Task: estimate the PET-MAD-S 1.6 (machine-learned potential) result for the lithium palladium gallium fluoride LiPdGaF6 (space group P-31c, No. 163).
Answer: formation energy -2.4 eV/atom

Q: What does DFT-r2SCAN give for Ta2W2CN3 (space group Imm2, No. 44) (+2.4% strain along the [100] axis, no transverse cell relaxation)?
A: The mean distance to the nearest neighbour is 2.201 Å, the shortest distance from C to its first shell of neighbours is 2.187 Å and the longest distance from C to its first shell of neighbours is 2.242 Å.

Task: estimate the DFT-PBE result for the iron cobalt nickel boride Fe3Co2NiB2 (space group P21, No. 4).
Answer: volume 10 Å³/atom

Q: What does DFT-PBEsol give for In2Al2AsSb3 (space group Pmm2, No. 25)?
A: The volume is 30 Å³/atom.

Q: What does PBE+D3(BJ) give for WZrS2Te2 (space group Pm, No. 6)?
A: The density of states within about 0.4 eV of the Fermi level is 0.321 states/eV per atom.

Task: estimate the DFT-r2SCAN result for Ca2Mn3O8 (space group C2/m).
Answer: largest spin moment on one atom 2.920 μB
When it is measured, the ordered moment is 2 μB (for Mn, 4 K, neutron powder diffraction).

Q: What does DFT-PBEsol give for the copper indium aluminum oxide Cu2InAlO4 (space group C2/m, No. 12) ((001) biaxial strain, ε = -0.5%)?
A: The lattice constant a is 11.44 Å, the lattice constant b is 3.038 Å, the lattice constant c is 5.439 Å, the density is 5.904 g/cm³, the mean distance to the nearest neighbour is 1.878 Å and the shortest distance from In to its first shell of neighbours is 2.142 Å.

Q: What does SevenNet-l3i5 (machine-learned potential) give for the cobalt cadmium oxide CoCdO3 (space group R-3, No. 148)?
A: The volume is 11 Å³/atom.

Task: estimate the DFT (LDA) result for Ga3Al3PAs5 (space group P3m1, No. 156).
Answer: calculated smallest direct gap 0.755 eV

Task: estimate the DFT-PBE result for In2GeSiO7 (space group Cm, No. 8) ((001) biaxial strain, ε = +2.4%).
Answer: volume 13 Å³/atom

Task: estimate the BLYP result for NbW intermetallic (space group Cmmm, No. 65).
Answer: calculated band gap 0.0 eV

Q: What does PET-OMAD-S+D3(BJ) (machine-learned potential) give for BiSbSe3 (space group P21/m)?
A: The shear modulus (Hill average) is 25.07 GPa, the Young's modulus (Hill average) is 64.26 GPa and the Poisson's ratio (Hill average) is 0.282.